Simulation summary

Crystal; Space group; Case; expt.; Functional; Remark; Result
WMo3S8; P-6m2; -1.5% uniaxial strain along [11-20]; -; PBE+D3(BJ); -; "lattice constant a 3.146 Å; lattice constant c 24.21 Å; density 5.881 g/cm³; mean distance to the nearest neighbour 2.393 Å; shortest distance from W to its first shell of neighbours 2.399 Å; longest distance from W to its first shell of neighbours 2.411 Å"
Cd3SSeTe; P3m1; -; -; PBEsol; -; "lattice constant a 4.336 Å; lattice constant c 10.66 Å; density 5.507 g/cm³; mean distance to the nearest neighbour 2.609 Å; shortest distance from Se to its first shell of neighbours 2.620 Å; longest distance from Se to its first shell of neighbours 2.647 Å"
Ga5AlN6; Cm; -; -; PBE; -; "lattice constant a 11.80 Å; lattice constant b 3.203 Å; lattice constant c 7.611 Å; density 5.496 g/cm³; mean distance to the nearest neighbour 1.945 Å; β of the conventional cell 105.2 °"
AuAlI4; C2/m; at 3 GPa; -; PBE+D3(BJ); doubtful; "lattice constant a 13.10 Å; lattice constant c 7.146 Å; mean distance to the nearest neighbour 2.661 Å"
Hf3Al3C5; P63/mmc; -; -; PBE; -; "lattice constant a 3.328 Å; lattice constant c 27.49 Å; density 8.521 g/cm³; mean distance to the nearest neighbour 2.134 Å; shortest distance from Hf to its first shell of neighbours 2.281 Å; longest distance from Hf to its first shell of neighbours 2.466 Å"
Pb6ZnSe7; R-3m; -; -; PBEsol; -; "lattice constant a 4.225 Å; lattice constant c 72.79 Å; density 8.240 g/cm³; mean distance to the nearest neighbour 2.973 Å"
ZrTaTi2Si4; Pmmm; -3.6% biaxial strain in the (100) plane; -; PBEsol; -; "lattice constant a 3.797 Å; lattice constant b 4.274 Å; lattice constant c 7.313 Å; density 6.720 g/cm³; mean distance to the nearest neighbour 2.622 Å; shortest distance from Zr to its first shell of neighbours 2.662 Å"
W2Mo2SSe7; Cm; -1.5% biaxial strain in the (100) plane; -; PBE+D3(BJ); -; "lattice constant a 26.15 Å; lattice constant b 3.212 Å; lattice constant c 5.563 Å; density 8.323 g/cm³; mean distance to the nearest neighbour 2.489 Å; shortest distance from W to its first shell of neighbours 2.401 Å"
RbCOF3; P21/c; -; -; PBEsol; -; "lattice constant a 5.710 Å; lattice constant b 7.413 Å; lattice constant c 8.963 Å; density 2.986 g/cm³; mean distance to the nearest neighbour 1.599 Å; β of the conventional cell 91.33 °"
ordered Si0.5Sn0.5; P63mc; at 4 GPa; -; PBEsol; -; "lattice constant a 4.158 Å; lattice constant c 20.40 Å; density 4.789 g/cm³; mean distance to the nearest neighbour 2.545 Å; shortest distance from Si to its first shell of neighbours 2.543 Å; longest distance from Si to its first shell of neighbours 2.561 Å"
MgSnSeTe; P-6m2; at 1 GPa; -; r²SCAN+rVV10; -; "lattice constant a 4.441 Å; lattice constant c 16.05 Å; density 4.236 g/cm³; mean distance to the nearest neighbour 2.697 Å; shortest distance from Mg to its first shell of neighbours 2.642 Å; longest distance from Mg to its first shell of neighbours 2.688 Å"
RuPdNi2Ge4; Pm; -; -; PBE; -; "lattice constant a 5.734 Å; lattice constant b 3.281 Å; lattice constant c 6.306 Å; density 8.613 g/cm³; mean distance to the nearest neighbour 2.430 Å; β of the conventional cell 90.23 °"
SrAu2O4; I41/a; -; a = 6.182, c = 10.17 Å (diffraction); r²SCAN; -; "lattice constant a 6.219 Å; lattice constant c 10.21 Å; density 9.175 g/cm³; mean distance to the nearest neighbour 2.098 Å"
ilmenite-type MnGeO3; R-3; +2.4% biaxial strain in the (0001) plane; "MnGeO3 (ilmenite, R-3): a = 5.015 Å (high-pressure phase); unstrained MnGeO3 (orthopyroxene (enstatite type), Pbca): density = 4.777 g/cm³ (X-ray lattice constants)"; PBEsol; -; "lattice constant a 5.130 Å; lattice constant c 14.01 Å; density 5.478 g/cm³; mean distance to the nearest neighbour 1.942 Å; shortest distance from Ge to its first shell of neighbours 1.906 Å; longest distance from Ge to its first shell of neighbours 1.973 Å"
TiCrAlC; P3m1; at 4 GPa; -; PBEsol; -; "lattice constant a 2.898 Å; lattice constant c 26.03 Å; density 4.871 g/cm³; mean distance to the nearest neighbour 2.162 Å; shortest distance from Al to its first shell of neighbours 2.632 Å; longest distance from Al to its first shell of neighbours 2.898 Å"
Cs2HgS2; Pbam; -; -; PBEsol; -; "lattice constant a 7.917 Å; lattice constant b 10.10 Å; lattice constant c 4.524 Å; density 4.872 g/cm³; mean distance to the nearest neighbour 2.809 Å; shortest distance from Cs to its first shell of neighbours 3.556 Å"